First-principles data

* triclinic CuMn₂As₂O₈ (P1̄), (0 0 1) face, t_film = 6.2 Å: GGA-PBEsol ionization energy 5.85 eV
* SrMgPtGa2 (Imm2): GGA-PBEsol bulk modulus B 65 GPa
* CoGa2 (I4/mmm): MACE-MPA-0 (machine-learned potential) bulk modulus B 98 GPa
* trigonal Bi₂Pb₂S₃Po₂ (P3̄m1), P_Po defect, substituted fraction x = 1/8: vdW-DF-cx (remark: doubtful: it includes the strain energy of another functional's geometry) substitution energy E_sub 1.21 eV
* orthorhombic NbTi₃Zr₂N₆ (Pmm2): GGA-PBEsol electronic density of states near the Fermi level (within about 0.4 eV) 0.410 states/eV per atom
* tetragonal RuGeSi (P4/nmm), (0 0 1) face, t_film = 21.5 Å: vdW-DF2 vacuum work function 4.70 eV
* CoNi3Al4 (Pmmm), Cu substituting for Co, 1 in 4: r²SCAN lattice parameter a 2.866 Å, length of lattice vector b 4.042 Å, unit-cell edge length c 8.094 Å, mean distance between the dopant and its 8 nearest neighbours 2.508 Å, volumetric strain based on volume per atom 0.842 %
* Sc6Cu5Zn (Cmmm), Hf substituting for Sc (next to 7 Cu, 6 Sc and 1 Zn), 1 in 18: PET-OMAD-S (machine-learned potential) substitution energy E_sub 0.36 eV
* cubic W₃Nb (Fm3̄m), (1 1 0) face, t_film = 9.0 Å: r²SCAN vacuum work function 4.68 eV
* triclinic VBiMnO₅ (P1), Cu_Mn defect, substituted fraction x = 1/4: DD-r2SCANH calculated largest energy gap near the Fermi level 2.973 eV, calculated energy gap between occupied and unoccupied states 2.973 eV, net spin magnetization integrated over the cell 4 μB, largest atomic spin magnetic moment 4.373 μB [experimental value: undoped VBiMnO5 (P-1): band gap 1.8 eV (powder, diffuse reflectance)]
* cubic Pt₇Ir (Fm3̄m), neutral Ir_Pt defect (next to 2 Ir and 10 Pt), 32-atom cell, Pt-rich growth conditions: optB88-vdW (remark: doubtful: it includes the strain energy of another functional's geometry) formation energy -0.41 eV
* Sc2Ni2Zn, (010) film, about 8 Å thick (on the ordered crystal's own axes), with Ir for the outermost Ni: optPBE-vdW vacuum work function 4.17 eV